ordered PtSe1.5Te0.5 (P3m1) | r²SCAN+D3(BJ) | N(E) within ~0.4 eV of E_F 0.282 states/eV per atom
RbO8 (P4/mmm) | LDA | N(E) within ~0.4 eV of E_F 0.348 states/eV per atom
ordered SrPt2Ga0.5Al1.5 (C222), La substitutional on Sr (La_Sr), 1 in 6 | r2SCAN | N(E) within ~0.4 eV of E_F 0.476 states/eV per atom
InGaSbBi (I212121) | PBEsol | N(E) within ~0.4 eV of E_F 0.087 states/eV per atom | mixing enthalpy with respect to I-42d In2SbBi and I-42d Ga2SbBi 12.32 meV/atom
PrVO3 (Pm-3m) | MS-PBEl | N(E) within ~0.4 eV of E_F 0.845 states/eV per atom | spin polarisation of the electronic states near the Fermi level 99.57 % | largest local spin magnetic moment μ_spin 2.143 μB [experimental value: PrVO3 (P21/c): ordered moment 1.62 μB (single crystal, for Pr, 10 K, single-crystal neutron diffraction)]
Nb2CoRuAl (C2/c) | HSE06 | N(E) within ~0.4 eV of E_F 0.505 states/eV per atom | mixing enthalpy with respect to Immm Nb2Co2Al and Immm Nb2Ru2Al -15.69 meV/atom
Bi2CuO4 (I4/mmm), In substituting for Cu, 1 in 5 | r2SCAN | N(E) within ~0.4 eV of E_F 0.076 states/eV per atom
V4Co2Ni3 (Fmm2) | PBEsol | N(E) within ~0.4 eV of E_F 1.247 states/eV per atom | mixing enthalpy with respect to I4/mmm V4Co5 and I4/mmm V4Ni5 21.85 meV/atom
La8As3P3N (R-3m), neutral antisite As on the P sublattice (As_P), 30-atom cell | BLYP | N(E) within ~0.4 eV of E_F 0.580 states/eV per atom
YZr4N4 (I4/m), O substituting for N, 1 in 16 | r²SCAN+D3(BJ) | N(E) within ~0.4 eV of E_F 0.343 states/eV per atom
La2Cu6P3 (P31m) | r²SCAN+D3(BJ)-ATM+SOC | N(E) within ~0.4 eV of E_F 0.403 states/eV per atom
MoRu2Ni (P4/mmm), neutral antisite Mo on the Ni sublattice (Mo_Ni), 32-atom cell | mBEEF | N(E) within ~0.4 eV of E_F 0.735 states/eV per atom
Sc4RuAg (P4/mmm) | r2SCAN | N(E) within ~0.4 eV of E_F 1.091 states/eV per atom
ordered Cs1.5Rb0.5KBi (P3m1), neutral K vacancy defect (Vac_K) (9-fold site), 32-atom cell | BEEF-vdW | N(E) within ~0.4 eV of E_F 1.081 states/eV per atom
nickel cobalt sulphide (I41/amd) | r²SCAN+rVV10 | N(E) within ~0.4 eV of E_F 0.540 states/eV per atom
SrCa2YPt (P4/mmm) | PBEsol (remark: doubtful: it relaxed to a cell whose proportions differ from the given one's by over 8%) | N(E) within ~0.4 eV of E_F 0.797 states/eV per atom
V2WB6 (P6/mmm), neutral vanadium vacancy defect (Va_V), 27-atom cell | OFR2 | N(E) within ~0.4 eV of E_F 0.358 states/eV per atom
HfTaSn2S8 (C2/m), Ge substitutional on Sn (Ge_Sn), 1 in 4 | r²SCAN+D3(BJ) | N(E) within ~0.4 eV of E_F 0.223 states/eV per atom
Zr5Pb3As (P63/mcm), Sn substitutional on As (Sn_As), 1 in 4 | r²SCAN+SOC | N(E) within ~0.4 eV of E_F 0.507 states/eV per atom
Ti8Fe6IrRh (I4/mmm) | r2SCAN (remark: doubtful) | N(E) within ~0.4 eV of E_F 0.560 states/eV per atom | spin polarisation of the electronic states near the Fermi level 17.27 % | largest local spin magnetic moment μ_spin 1.459 μB | mixing enthalpy with respect to P4/mmm Ti4Fe3Rh and P4/mmm Ti4Fe3Ir -1.979 meV/atom
manganese silicon telluride (P-31c) | PBEsol (remark: not the ground state; doubtful: the moment doesn't fit the electron count, so bands are partly filled on this k-mesh) | N(E) within ~0.4 eV of E_F 0.566 states/eV per atom | spin polarisation of the electronic states near the Fermi level -12.73 % | largest local spin magnetic moment μ_spin 3.998 μB [experimental value: ordered moment 4.55 μB (for Mn, neutron diffraction)]
TaMoN (P4/nmm), As substitutional on N (As_N), 12.5% As | HSE06 | N(E) within ~0.4 eV of E_F 0.198 states/eV per atom
YNi2Al3 (P6/mmm) | r2SCAN | N(E) within ~0.4 eV of E_F 0.432 states/eV per atom
Sc4SnC2Sb (P-6m2) | rSCAN | N(E) within ~0.4 eV of E_F 0.309 states/eV per atom